DFT results

ordered Cd0.25Zn0.75O [P-4m2, No. 115] / PET-OMat-S+D3(BJ) (machine-learned potential) / volume per atom 13 Å3/atom
Cu2BaGeSe4 [I222, No. 23], (001) in-plane biaxial strain of -1.5% / HSE / theoretical direct gap E_g,dir 1.187 eV / energy difference ΔE with respect to the unstrained lattice 2.427 meV per atom / mean biaxial stress (tension positive) -0.991 GPa; vs experiment: unstrained Cu2BaGeSe4 (P3121): optical gap = 1.91 eV (at an unstated temperature)
WC-type molybdenum monocarbide / TM / volume per atom 10 Å3/atom
ordered Ga0.25Al0.75N [P-43m, No. 215], (001) in-plane biaxial strain of +1.5% / PET-MAD-S 1.6 (machine-learned potential) / lattice thermal conductivity at 300 K, averaged over x, y and z 110.0 W m-1 K-1 / lattice thermal conductivity perpendicular to the c axis at 300 K 111.7 W m-1 K-1 / c-axis κ_lat at 300 K 106.5 W m-1 K-1 / average lattice thermal conductivity of the isotopically pure crystal at 300 K 114.9 W m-1 K-1
hexagonal zirconium monoxide [P-62m, No. 189], under uniaxial strain of +1.6% in the [1-100] direction, other dimensions fixed / PET-MAD-S 1.6 (machine-learned potential) (remark: without LO-TO splitting) / highest phonon wavenumber at q = 0 (without LO–TO splitting) 539 cm-1
SnCu2Au [Amm2, No. 38] / HSE / theoretical electronic band gap 0.0 eV
Tl2PdCl3Br [Amm2] / r²SCAN / a-axis lattice constant 4.233 Å / b-axis lattice constant 10.46 Å / c-axis lattice parameter 10.06 Å / theoretical density 5.231 g/cm3 / average nearest-neighbour interatomic distance 2.617 Å / minimum distance from Cl to its nearest neighbors 2.317 Å
FrRb2TaO4 [I-42m], +1% biaxial strain in the (001) plane / HSE / theoretical direct gap E_g,dir 4.804 eV
ordered In0.75Ga0.25Se0.5S0.5 [R3m, No. 160], at 3 GPa / r2SCAN+rVV10 / theoretical direct gap E_g,dir 1.147 eV
CuCoWTi [Pmmm, No. 47], +2% [001] uniaxial strain / GGA-PBEsol / density of states within about 0.2 eV of the Fermi energy 0.877 states/eV per atom / ⟨v_F⟩ 3.827 10⁵ m/s / energy difference ΔE with respect to the unstrained lattice 2.323 meV per atom / tension-positive uniaxial stress 3.206 GPa
NiPdSi2 [Pmm2, No. 25] / r²SCAN / volume per atom 13 Å3/atom
PoTeSe4 [C2, No. 5] / LDA+SOC / theoretical electronic band gap 0.4 eV